{"compound": "AgZn5", "space_group": "Cmmm", "system": "-0.75% uniaxial strain along [010]", "method": "MACE-MPA-0 (machine-learned potential)", "V/N [Å³/atom]": 15.2}
{"compound": "WPtGe", "space_group": "Pnma", "method": "PET-MAD-S 1.6 (machine-learned potential)", "V/N [Å³/atom]": 15.1}
{"compound": "Sn4Ge5Si5", "space_group": "R3m", "system": "(0001) biaxial strain, ε = -1%", "method": "vdW-DF2", "V/N [Å³/atom]": 27.7}
{"compound": "YFeCo", "space_group": "Imma", "method": "r²SCAN", "V/N [Å³/atom]": 16.1}
{"compound": "NiPdGe2O8", "space_group": "Imm2", "method": "PET-MAD-S 1.6 (machine-learned potential)", "V/N [Å³/atom]": 9.5}
{"compound": "chalcopyrite CuAlS2", "method": "HSE", "V/N [Å³/atom]": 18.6, "lab value": "volume 18.57 Å³/atom (diffraction)"}
{"compound": "Co8InGeAl6", "space_group": "Fmmm", "method": "GGA-PBEsol", "V/N [Å³/atom]": 11.8}
{"compound": "W5MoN6", "space_group": "P3m1", "method": "MACE-MPA-0 (machine-learned potential)", "V/N [Å³/atom]": 11.9}
{"compound": "LaCoO3", "space_group": "Imma", "system": "P = 6 GPa", "method": "GGA-PBEsol", "V/N [Å³/atom]": 10.6, "lab value": "LaCoO3 (Pm-3m) at ambient pressure: volume 11.15 Å³/atom (diffraction)"}
{"compound": "ScZr2NbC4", "space_group": "Imma", "method": "GGA-PBEsol", "V/N [Å³/atom]": 12.1}
{"compound": "Ru5Ir", "space_group": "Amm2", "method": "PET-OMat-S (machine-learned potential)", "V/N [Å³/atom]": 13.9}
{"compound": "C6H12Se2", "space_group": "P-1", "system": "at 1.5 GPa", "method": "rVV10", "V/N [Å³/atom]": 9.3}
{"compound": "NbFe2B4", "space_group": "Immm", "method": "GGA-PBEsol", "V/N [Å³/atom]": 8.4}
{"compound": "orthorhombic KNbO3", "method": "r²SCAN", "V/N [Å³/atom]": 13.0, "lab value": "volume 12.94 Å³/atom (diffraction)"}
{"compound": "C2I4O2Pt2", "space_group": "C2/c", "system": "P = 2 GPa", "method": "optB88-vdW", "V/N [Å³/atom]": 25.7}
{"compound": "Mo5Pt4Mn", "space_group": "P4/mmm", "method": "HSE", "V/N [Å³/atom]": 14.5}